Simulation summary

With DFT-PBEsol, we obtain for ordered KBr0.2I0.8 [No. 139] a lowest ω_opt(Γ) (< 0 if imaginary) of 18.81 1/cm, a ⟨ε_∞⟩ of 2.886, a long-wavelength index of refraction (isotropic average) of 1.699 and an extraordinary minus ordinary refractive index of -0.003.
Calculations on SrCaNi2C2 [Fmmm] with DFT-PBEsol yield a v_L (polycrystal) of 5.779 km s⁻¹, a S-wave velocity of the polycrystalline material of 3.017 km s⁻¹ and a Debye temperature Θ_D from the average sound velocity of 395.5 K.
Calculations on GaAl2B2As5 [R3m] with DFT (r2SCAN) yield an electron band mass of 0.13 m₀.
Calculations on ordered In0.4Al0.6As [No. 119] with r2SCANh yield a calculated bandgap of 1.92 eV.
With DFT-PBEsol, we obtain for In4LiF5 [No. 87] a Debye temperature Θ_D from the average sound velocity of 207.9 K.
Calculations on In2Au4AsBi [I4/mmm] with DFT-PBEsol yield a theoretical density of 12.18 g/cc, a nearest-neighbor distance averaged over all atoms of 2.750 Å, an a of 5.617 Å, a cell parameter along the c axis of 11.25 Å and a mean distance d_avg of the 6 nearest atoms from the As site of 2.755 Å.
With DFT-PBEsol, we obtain for ordered Ga0.8Al0.2P [No. 82] a bulk elastic modulus of 85 GPa.
Calculations on Ga4Mg4P3N [No. 107] with hybrid DFT (HSE06) (remark: doubtful: the cell and its end members may not have kept one structure) yield a ΔH_mix relative to MgGaN (P4/nmm) and MgGaP (P4/nmm) of 73.24 meV per atom.
With DFT (r2SCAN), we obtain for RbCsH2S2 [No. 6] an electron band mass of 0.41 m₀.
Calculations on TiAg2S3 [No. 9] with DFT-PBEsol yield an atomic volume of 21.7 Å³/atom.
With r2SCAN+rVV10, we obtain for hexagonal Mg3BN3 (+0.75% biaxial strain in the (0001) plane) an atomic volume of 12.4 Å³/atom. When unstrained Mg3BN3 (P63/mmc) is measured, the volume is 12.46 Å³/atom (diffraction).
Calculations on SnIn2MgO6 [No. 164] with rVV10 (remark: without LO-TO splitting) yield a highest-frequency Γ mode without LO–TO splitting of 635 1/cm.
With DFT (r2SCAN), we obtain for CaFI [No. 129] (remark: doubtful) an electron band mass of 0.66 m₀.
With DFT (r2SCAN), we obtain for V2MnS4 [No. 2] (on the lattice of MnCr2S4) a magnetization M of 0.00 Bohr magnetons per atom.
With DFT-PBEsol, we obtain for B2 FeSi (+1% biaxial strain in the (111) plane) a lowest ω_opt(Γ) (< 0 if imaginary) of 302.0 1/cm.
Calculations on Al2MoTi5C4 [No. 156] with SevenNet-l3i5 (machine-learned potential) (remark: without LO-TO splitting) yield a highest-frequency Γ mode without LO–TO splitting of 693 1/cm.
With HSE06+D3(BJ), we obtain for ordered CdCl1.5Br0.5 [No. 25] (remark: without LO-TO splitting) a highest-frequency Γ mode without LO–TO splitting of 247 1/cm.
With DFT-PBEsol, we obtain for ordered ZnS0.8Se0.2 [No. 44] a S-wave velocity of the polycrystalline material of 2.732 km s⁻¹ and a Debye temperature Θ_D from the average sound velocity of 336.2 K.
With DFT-PBEsol, we obtain for Zn2Hf2S5O [P1] a static dielectric constant of 27.4.
With DFT-PBEsol, we obtain for Ta2Hf2CN3 [No. 47] an electronic DOS in a window of about ±0.2 eV centered on the Fermi energy of 0.320 states/eV per atom, a G_H of 178.4 GPa, a Young's modulus (Voigt–Reuss–Hill average) of 447.8 GPa, a ν_VRH of 0.255, a v_L (polycrystal) of 6.123 km s⁻¹ and a S-wave velocity of the polycrystalline material of 3.510 km s⁻¹.
Calculations on valentinite (Sb2O3) with DFT (r2SCAN) (remark: doubtful: two programs disagree under PBEsol) yield a length of lattice vector b of 12.52 Å. In experiments on Sb2O3 (Pccn), a = 4.891, b = 12.43, c = 5.406 Å (beta, orthorhombic valentinite, 20 K, powder neutron diffraction, on the paper's own axes).
Calculations on MgBaOPo [No. 186] (+3% biaxial strain in the (0001) plane) with PET-MAD-S 1.6 (machine-learned potential) yield an atomic volume of 29.2 Å³/atom.
Calculations on InGaAs2O8 [P-1] with hybrid DFT (HSE06) yield a calculated bandgap of 2.85 eV.
With DFT (LDA), we obtain for zinc-blende Si0.5Ge0.5 (+0.5% biaxial strain in the (111) plane) an atomic volume of 21.4 Å³/atom.
With DFT-PBEsol, we obtain for ordered In0.5Al0.5Te [No. 62] an E_form of -0.27 eV/atom.
Calculations on ordered InAs0.8Sb0.2 [No. 44] with DFT-PBEsol yield a G_H of 25.10 GPa, a Young's modulus (Voigt–Reuss–Hill average) of 64.94 GPa, a ν_VRH of 0.293, a theoretical Vickers hardness (H_v, empirical model) of 3.791 GPa, a v_L (polycrystal) of 3.908 km s⁻¹ and a S-wave velocity of the polycrystalline material of 2.113 km s⁻¹.
Calculations on PdHf [No. 63] with hybrid DFT (HSE06) yield an electronic DOS in a window of about ±0.2 eV centered on the Fermi energy of 0.465 states/eV per atom and a mean magnitude of the group velocity on the Fermi surface of 3.850 10⁵ m/s.
Calculations on YAgTe2 [P2/m] with DFT-PBEsol yield a lowest ω_opt(Γ) (< 0 if imaginary) of 33.61 1/cm.
Calculations on TaNbS3Se [No. 156] with DFT (r2SCAN) yield an electronic DOS in a window of about ±0.2 eV centered on the Fermi energy of 0.574 states/eV per atom.
With PET-OMat-S (machine-learned potential), we obtain for Ga2NiRh3 [No. 164] (+2.25% shear strain between [0001] and [11-20]) (remark: without LO-TO splitting) a highest-frequency Γ mode without LO–TO splitting of 233 1/cm.
Calculations on AlAu3 [No. 44] with DFT-PBEsol (remark: doubtful) yield an atomic volume of 16.5 Å³/atom.
With TPSS, we obtain for Nb2Ti [No. 227] (on the lattice of TiW2) a calculated bandgap of 0.00 eV.